1. ordered AlP0.5As0.25Sb0.25 in Pmm2, No. 25, under uniaxial strain of +1% in the [010] direction: LDA volume 23 Å^3/atom
2. SrZrPt2Ga2 in Imm2, at 0.5 GPa: r2SCAN volume 20 Å^3/atom
3. SrHg2Si2 in Imm2, -1.2% biaxial strain in the (001) plane: SevenNet-l3i5 (machine-learned potential) volume 23 Å^3/atom
4. HfZrTiN3 in Imm2: PBEsol volume 11 Å^3/atom
5. MgZnO2 in P3m1, -1.6% uniaxial strain along [11-20]: PET-OMAD-S (machine-learned potential) volume 12 Å^3/atom
6. Zr3W3Al2C4 in P3m1, No. 156: SCAN volume 14 Å^3/atom
7. Cd2Zn2S3Se in P3m1: PBE volume 24 Å^3/atom
8. Fe3NiBi8O16 in C2: PBE+U volume 17 Å^3/atom
9. rock-salt strontium sulfide: PBE volume 28 Å^3/atom [observed: volume = 27.27 Å³/atom (diffraction)]
10. wurtzite aluminum phosphide in P63mc, No. 186: PET-OMAD-S+D3(BJ) (machine-learned potential) volume 20 Å^3/atom
11. KCu3S2 in C2/m, No. 12: PBEsol volume 17 Å^3/atom [observed: volume = 18.23 Å³/atom (diffraction)]
12. TaNb2WC4 in Pmm2, No. 25, +1.5% (001) biaxial strain: PBEsol volume 11 Å^3/atom
13. Ru2Co in P-62m, No. 189: PBE volume 13 Å^3/atom
14. tungsten trioxide in Pm-3m, No. 221, under uniaxial strain of -3% in the [110] direction: PET-OMAD-S (machine-learned potential) volume 14 Å^3/atom [observed: unstrained WO3 (P21/c): volume = 13.22 Å³/atom (diffraction)]
15. PbZnSe2 in P3m1: PET-MAD-S 1.6 (machine-learned potential) volume 30 Å^3/atom
16. IrCu in P-6m2, No. 187, +0.75% (0001) biaxial strain: PBE volume 14 Å^3/atom
17. Pb3ZrTi2O9 in Pmm2, No. 25: MACE-MPA-0 (machine-learned potential) (remark: doubtful: it relaxed to a cell whose proportions differ from the given one's by over 8%) volume 15 Å^3/atom
18. PdNi in P-6m2, No. 187: PBE volume 13 Å^3/atom
19. K2WF4Cl2 in P4/mmm, No. 123: MACE-MPA-0 (machine-learned potential) volume 22 Å^3/atom
20. InGaO3 in R3c, +1.5% biaxial strain in the (11-20) plane: PBE volume 12 Å^3/atom [observed: unstrained InGaO3 (P63/mmc): volume = 11.42 Å³/atom (diffraction)]
21. ScMnCo in Amm2, No. 38, +1% (100) biaxial strain: PBE (remark: doubtful) volume 14 Å^3/atom
22. ordered Ga0.25Al0.75Sb in Amm2, No. 38: PBE volume 30 Å^3/atom
23. CuAlCr4S8 in F-43m, No. 216: CHGNet 0.3.0 (machine-learned potential) volume 18 Å^3/atom
24. Ge2BC2 in I4/mmm: r2SCAN volume 12 Å^3/atom
25. CaZn2Cu3 in Cmmm, +3% uniaxial strain along [100]: PW91 volume 16 Å^3/atom
26. Al3NAs2 in P3m1, No. 156: MACE-MPA-0 (machine-learned potential) volume 19 Å^3/atom
27. FeB-type hafnium monosilicide, -2% (001) biaxial strain: PET-MAD-S 1.6 (machine-learned potential) volume 16 Å^3/atom [observed: unstrained HfSi (Pnma): volume = 16.97 Å³/atom (diffraction)]
28. SRO in I4/mcm, No. 140, under uniaxial strain of +2.4% in the [100] direction: r2SCAN volume 12 Å^3/atom [observed: unstrained SrRuO3 (Pnma): volume = 12.08 Å³/atom (diffraction)]
29. NbMo7N8 in P3m1, No. 156, under uniaxial strain of -2% in the [0001] direction: PBE volume 10 Å^3/atom
30. TlGaBi2 in P4/mmm, No. 123: PET-OMat-S (machine-learned potential) volume 30 Å^3/atom
31. Pb2ZrTiO6 in P4mm, +1.2% biaxial strain in the (001) plane: PET-OMat-S (machine-learned potential) volume 14 Å^3/atom
32. Ga5AlSb6 in C222, No. 21, -3% (001) biaxial strain: PBE volume 29 Å^3/atom